Computed values

[DFT-PBEsol] Al₂MgH₈, point defect Pb_Al in a sheet, 1 out of 8 (remark: doubtful): net spin magnetic moment per cell = 0.500 Bohr magnetons, maximum spin magnetic moment on a single atom = 0.070 Bohr magnetons
[DFT-r2SCAN] orthorhombic Hf₂SrBaO₆ (Imm2, #44), point defect F_O (site 2 of 3), with 16.7% fluorine (remark: doubtful): net spin magnetic moment per cell = 0.084 Bohr magnetons, maximum spin magnetic moment on a single atom = 0.013 Bohr magnetons
[DFT-PBEsol] tetragonal Ga₃Ir (P4₂/mnm, #136), (100) surface plane, 6.5 Å thin film: E_vac − EF = 4.31 eV
[DFT (LDA)] C40 CrSi₂ (P6₂22, #180), point defect Re_Cr, 1 out of 9 (remark: doubtful: the moment doesn't fit the electron count, so bands are partly filled on this k-mesh): net spin magnetic moment per cell = 0.829 Bohr magnetons, maximum spin magnetic moment on a single atom = 0.245 Bohr magnetons
[DFT-r2SCAN] cotunnite (PbCl₂), (010) surface plane, 4.5 Å thin film: IP = 7.51 eV
[DFT-PBEsol] ordered NbAs₁.₅P₀.₅, slab model of the (010) surface, ~8 Å thick, indexed on the ordered crystal's axes, outermost As replaced by Sb: average DOS within approximately ±0.2 eV of the Fermi level = 0.553 states/eV per atom
[DFT (LDA)] monoclinic SnZrS₂Se₂ (Pm, #6): calculated energy gap = 0.00 eV
[DFT-r2SCAN] beta-AuTi₃, point defect Pt_Au, 1 out of 8: unit-cell parameter a = 5.081 Å, mean distance between the dopant and its 12 nearest neighbours = 2.813 Å, lattice volume change on a per-atom basis = -0.418 %
[DFT-PBE] tetragonal ZnYAsO (P4/nmm, #129): unit-cell parameter a = 3.965 Å, lattice constant c = 8.938 Å, density = 5.795 g cm⁻³, avg. NN distance rNN = 2.415 Å, smallest interatomic separation = 2.258 Å; vs measured: a = 3.943, c = 8.843 Å (powder)
[SCAN] orthorhombic ordered Hf₀.₇₅Zr₀.₂₅Al₃ (Amm2, #38): average DOS within approximately ±0.4 eV of the Fermi level = 0.285 states/eV per atom
[DFT-PBE] triclinic Ni₂Co₃Si₁₀ (P1̄, #2), point defect Cu_Ni, 1 out of 4: average DOS within approximately ±0.4 eV of the Fermi level = 0.208 states/eV per atom
[PBE+rVV10L] hexagonal ReSTe (P6₃mc, #186), nanosheet, layer number N = 1: average DOS within approximately ±0.2 eV of the Fermi level = 0.793 states/eV per atom